Simulation summary

HSE06 predicts that MgBeZnTe3 (P3m1, no. 156) has a lattice constant a of 4.276 Å, a lattice constant c of 10.69 Å, a density of 4.725 g/cm³, a mean distance to the nearest neighbour of 2.576 Å and a shortest distance between two atoms of 2.434 Å. r2SCAN gives HfNb2VC4 (I4/mmm, no. 139) a lattice constant a of 4.465 Å and a lattice constant c of 8.855 Å. r2SCAN gives the Se_Mo defect (site 2 of 2) in α-nickel(II) molybdate (1 in 4) a lattice constant a of 10.01 Å, a lattice constant b of 9.121 Å, a lattice constant c of 6.930 Å, a mean distance from the doped site to its 4 nearest neighbours of 1.659 Å and a change in volume per atom of 3.929 %. r2SCAN gives Sc substituting for Ca (8-fold site) in Ca3C3Cl2 (Cmcm) (1 in 12) a lattice constant a of 3.791 Å, a lattice constant b of 13.35 Å, a lattice constant c of 11.53 Å, a mean distance from the doped site to its 8 nearest neighbours of 2.531 Å and a change in volume per atom of -1.386 %. r2SCAN predicts that the Ca_Sr defect in SrMg6Al2 (P4/mmm, no. 123) (1 in 4) has a lattice constant a of 4.625 Å, a lattice constant c of 10.16 Å, a mean distance from the doped site to its 16 nearest neighbours of 3.611 Å and a change in volume per atom of -0.783 %. r2SCAN gives B substituting for C in Sc2ZrAlC (P4/mmm) (1 in 6) a lattice constant a of 4.491 Å, a lattice constant c of 4.571 Å, a mean distance from the doped site to its 6 nearest neighbours of 2.291 Å and a change in volume per atom of 1.311 %. HSE06 predicts that K2CdGeSe4 (I-42m) has a lattice constant a of 8.127 Å, a lattice constant c of 6.873 Å, a density of 4.236 g/cm³, a mean distance to the nearest neighbour of 2.670 Å and a mean distance from Se to its 2 nearest neighbours of 2.538 Å. r2SCAN predicts that In4GaN5 (I-4, no. 82) has a lattice constant a of 7.732 Å and a lattice constant c of 4.902 Å. r2SCAN predicts that the Fe_Al defect (next to 4 Rh and 4 Ru) in Ru2Rh3CoAl6 (Fmmm, no. 69) (1 in 12) has a lattice constant a of 5.917 Å, a lattice constant b of 5.917 Å, a lattice constant c of 17.70 Å, a mean distance from the doped site to its 8 nearest neighbours of 2.573 Å and a change in volume per atom of 0.043 %. r2SCAN gives the Ni_Co defect (11-fold site) in CaCo6As4 (P-6m2, no. 187) (1 in 18) a lattice constant a of 6.771 Å, a lattice constant c of 3.611 Å, a mean distance from the doped site to its 11 nearest neighbours of 2.590 Å and a change in volume per atom of 0.254 %. PBEsol gives the Cd_Tl defect in ThTl2Au2Te4 (C2/m, no. 12) (1 in 8) a lattice constant a of 16.89 Å, a lattice constant b of 4.521 Å, a lattice constant c of 8.400 Å and a change in volume per atom of -0.298 %. r2SCAN gives Pd5AuIn4 (P4/mmm, no. 123) a lattice constant a of 3.267 Å and a lattice constant c of 16.08 Å. r2SCAN predicts that Y2Ni2O7 (Fd-3m, no. 227) has a lattice constant a of 9.808 Å. r2SCAN gives the Ru_Co defect in TaMnCoGa (F-43m, no. 216) (1 in 8) a lattice constant a of 5.921 Å, a mean distance from the doped site to its 8 nearest neighbours of 2.591 Å and a change in volume per atom of 1.194 %. r2SCAN predicts that BaPd6Sb4 (P-6m2, no. 187) has a lattice constant a of 7.702 Å and a lattice constant c of 4.356 Å. PBEsol predicts that the Si_Au defect in auricupride (AuCu3) (1 in 8) has a lattice constant a of 3.700 Å, a mean distance from the doped site to its 12 nearest neighbours of 2.557 Å and a change in volume per atom of -1.183 %. r2SCAN predicts that Ir substituting for Pt in Hf6PtSn (Pm-3) (1 in 4) has a lattice constant a of 5.469 Å, a mean distance from the doped site to its 12 nearest neighbours of 3.016 Å and a change in volume per atom of -0.126 %. r2SCAN gives Rb2MnBr4 (I4/mmm, no. 139) a lattice constant a of 5.331 Å and a lattice constant c of 16.98 Å. r2SCAN gives the Cu_Si defect (site 2 of 3) in HP2-silicon(IV) sulfide (1 in 12) a lattice constant a of 7.398 Å, a lattice constant b of 7.589 Å, a lattice constant c of 14.94 Å, a mean distance from the doped site to its 4 nearest neighbours of 2.232 Å and a change in volume per atom of -0.041 %. r2SCAN predicts that the As_Se defect in Ag2CdSiS3Se (Cm, no. 8) (1 in 4) has a lattice constant a of 8.028 Å, a lattice constant b of 7.831 Å, a lattice constant c of 7.067 Å, a mean distance from the doped site to its nearest neighbour of 2.332 Å and a change in volume per atom of -0.222 %. r2SCAN gives Sn2Ge4SeTe5 (Pm, no. 6) a lattice constant a of 4.533 Å, a lattice constant b of 4.209 Å and a lattice constant c of 18.69 Å. PBEsol gives Na3MoO3F3 (R3) a lattice constant a of 5.626 Å, a lattice constant c of 14.61 Å, a density of 3.358 g/cm³, a mean distance to the nearest neighbour of 2.026 Å and a mean distance from Na to its 6 nearest neighbours of 2.364 Å. When it is measured, a = 5.631, c = 14.546 Å (diffraction). r2SCAN gives L12 TaCo3 (Pm-3m, no. 221) a lattice constant a of 3.601 Å. Measurements on it find a = 3.647 Å (α, Cu3Au type, metastable phase, X-ray diffraction). r2SCAN predicts that the Sr_Ca defect in CaMnF6 (P312, no. 149) (1 in 6) has a lattice constant a of 5.111 Å, a lattice constant c of 4.871 Å, a mean distance from the doped site to its 6 nearest neighbours of 2.415 Å and a change in volume per atom of 2.021 %. r2SCAN gives the K_Ba defect (14-fold site) in Ba5Bi3 (P63/mcm, no. 193) (1 in 20) a lattice constant a of 10.32 Å, a lattice constant c of 7.870 Å, a mean distance from the doped site to its 14 nearest neighbours of 3.999 Å and a change in volume per atom of -0.372 %. r2SCAN predicts that the Pd_Au defect in Sc2AuAl3 (R-3m, no. 166) (1 in 8) has a lattice constant a of 5.367 Å, a lattice constant c of 12.86 Å, a mean distance from the doped site to its 6 nearest neighbours of 2.606 Å and a change in volume per atom of -0.285 %. r2SCAN gives the Sc_Hf defect in Hf4Co7Ge6 (Im-3m, no. 229) (1 in 8) a lattice constant a of 7.778 Å, a mean distance from the doped site to its 12 nearest neighbours of 2.779 Å and a change in volume per atom of -0.053 %. r2SCAN gives the Pd_Pt defect in PtAg2Cu3 (Cm, no. 8) (1 in 9) a lattice constant a of 4.729 Å, a lattice constant b of 2.729 Å, a lattice constant c of 13.28 Å, a mean distance from the doped site to its 12 nearest neighbours of 2.756 Å and a change in volume per atom of -0.041 %. r2SCAN predicts that Sc5SbSe4 (C2/m, no. 12) has a lattice constant a of 6.805 Å, a lattice constant b of 19.61 Å and a lattice constant c of 3.918 Å. r2SCAN gives the Te_P defect (next to 6 Ru and 3 Ti) in TiRuP (P31m, no. 157) (1 in 9) a lattice constant a of 6.239 Å, a lattice constant c of 3.767 Å, a mean distance from the doped site to its 9 nearest neighbours of 2.636 Å and a change in volume per atom of 3.354 %. r2SCAN gives the Lu_Ba defect in NiAs-type barium monoxide (P63/mmc, no. 194) (6.25% Lu) a lattice constant a of 3.764 Å, a lattice constant c of 6.538 Å, a mean distance from the doped site to its 6 nearest neighbours of 2.333 Å and a change in volume per atom of -2.405 %. r2SCAN predicts that the W_V defect in indium orthovanadate-V (1 in 4) has a lattice constant a of 4.750 Å, a lattice constant b of 5.678 Å, a lattice constant c of 5.007 Å, a mean distance from the doped site to its 6 nearest neighbours of 1.920 Å and a change in volume per atom of 2.405 %.